Hg$_{2}$Zn$_{3}$S$_{4}$Se (space group R3m) / WC / average volume per atom: 22.7 Å^3/atom
rocksalt tin selenide / LDA / average volume per atom: 25.7 Å^3/atom; vs observed: volume = 27.27 Å³/atom (diffraction)
K$_{2}$S$_{3}$ (potassium trisulfide) (space group Cmc2$_{1}$) / PBE+D4 / average volume per atom: 26.8 Å^3/atom; vs observed: volume = 27.08 Å³/atom (diffraction)
CdZnSeTe (space group P3m1), +1.5% biaxial strain in the (11-20) plane / Stillinger-Weber (force field) / average volume per atom: 28.6 Å^3/atom
C14 HfFe$_{2}$ / PET-OMat-S (machine-learned potential) / average volume per atom: 13.9 Å^3/atom
Hg3SeTe2 (space group P3m1) / PBE / average volume per atom: 34.8 Å^3/atom
MgTe (space group F-43m) / r2SCAN / average volume per atom: 33.8 Å^3/atom; vs observed: MgTe (P63mc): volume = 33.00 Å³/atom (diffraction)
InGa2AlO6 (space group R3), R3 order with 23% unlike pairs / PBEsol / average volume per atom: 10.1 Å^3/atom
Cd$_{2}$AsCl (space group R3m) / PBE+D3(BJ) / average volume per atom: 29.5 Å^3/atom
AuGaAl (space group R-3m) / PBEsol / average volume per atom: 18.4 Å^3/atom
Na$_{4}$Eu$_{2}$SnAs$_{4}$ (space group Cc) / PBE+U / average volume per atom: 28.6 Å^3/atom
rhombohedral barium titanate, biaxial ε$_{∥}$ = +1.5%, (0001) plane / PBEsol / average volume per atom: 13.2 Å^3/atom; vs observed: unstrained BaTiO3 (R3m): volume = 12.84 Å³/atom (diffraction)